First-principles data

According to SevenNet-l3i5 (machine-learned potential), MnAg (space group Pm3̄m) (remark: not the ground state) has a volume per atom of 16 Å³/atom.
At the PBE+D3(BJ) level, Hf2ZrS5Se (space group P3m1) shows a volume per atom of 22 Å³/atom.
According to SevenNet-l3i5 (machine-learned potential), KLaZr2O6 (space group Imm2) has a volume per atom of 14 Å³/atom.
According to DFT-PBE, ZrCu (space group P4/nmm) has a volume per atom of 18 Å³/atom.
According to DFT-PBEsol, B₃NPAs (space group P3m1) has a volume per atom of 10 Å³/atom.
At the AM05 level, rhombohedral BaTiO3 (space group R3m) (+2% biaxial strain in the (0001) plane) shows a volume per atom of 13 Å³/atom. When unstrained BaTiO3 (R3m) is measured, the volume is 12.84 Å³/atom (diffraction).
At the DFT-PBE level, NdLaCo₁₀ (space group Pmmm) (-1% biaxial strain parallel to (100)) shows a volume per atom of 14 Å³/atom.
At the MACE-MPA-0 (machine-learned potential) level, FePtNi₂ (space group P2/m) shows a volume per atom of 13 Å³/atom.
At the DFT-PBE level, AgBiO₂ (space group P4mm) (under 4.5 GPa) shows a volume per atom of 15 Å³/atom.
According to DFT-PBEsol, ThGeSe (space group I4/mmm) (uniaxial [100] strain of -2.4%) has a volume per atom of 23 Å³/atom.
At the DFT (r2SCAN) level, ilmenite LiNbO₃ shows a volume per atom of 11 Å³/atom. As measured, it has a volume of 11.26 Å³/atom (diffraction).
According to PET-OMAD-S (machine-learned potential), Sn6C5Ge (space group Pmm2) has a volume per atom of 18 Å³/atom.
At the BLYP level, wurtzite CdS (space group P63mc) shows a volume per atom of 28 Å³/atom. In experiments on it, the volume is 25.12 Å³/atom (diffraction).
At the vdW-DF-C09 level, IrO₂ (space group P4₂/mnm) shows a volume per atom of 11 Å³/atom. In the lab, it shows a volume of 10.68 Å³/atom (diffraction).
According to PET-OMat-S (machine-learned potential), Co₃NiSi₈ (space group I4/mmm) has a volume per atom of 13 Å³/atom.
According to AM05, TiGe2TaO6 (space group Fm-3m) has a volume per atom of 12 Å³/atom.
According to GFN1-xTB (tight binding), WS2 (space group P42/mnm) has a volume per atom of 19 Å³/atom. In experiments on WS2 (R3m), the volume is 17.74 Å³/atom (diffraction).
At the PET-OMat-S+D3(BJ) (machine-learned potential) level, Ru4Ge3Si (space group R3) (-1% biaxial strain in the (0001) plane) shows a volume per atom of 14 Å³/atom.
At the DFT-PBEsol level, wurtzite AlP (space group P6₃mc) shows a volume per atom of 20 Å³/atom.
According to DFT-PBE, Mo (space group Im-3m) has a volume per atom of 16 Å³/atom. As measured, it has a volume of 15.58 Å³/atom (diffraction).
At the PET-OMat-S (machine-learned potential) level, S (space group P3₂21) (under 4.5 GPa) (remark: doubtful: it relaxed to a cell whose proportions differ from the given one's by over 8%) shows a volume per atom of 21 Å³/atom. In experiments on S (Fddd) at ambient pressure, the volume is 25.32 Å³/atom (diffraction).
At the vdW-DF-C09 level, Cd₄ZnTe₅ (space group Imm2) shows a volume per atom of 33 Å³/atom.
At the DFT (LDA) level, PbTiO₃ (space group P4mm) (+3.6% biaxial strain parallel to (001)) shows a volume per atom of 12 Å³/atom. As measured, unstrained PbTiO3 (P4mm) has a volume of 12.62 Å³/atom (298 K, diffraction).
According to MACE-MPA-0 (machine-learned potential), V₆CoCu (space group P6̄m2) has a volume per atom of 13 Å³/atom.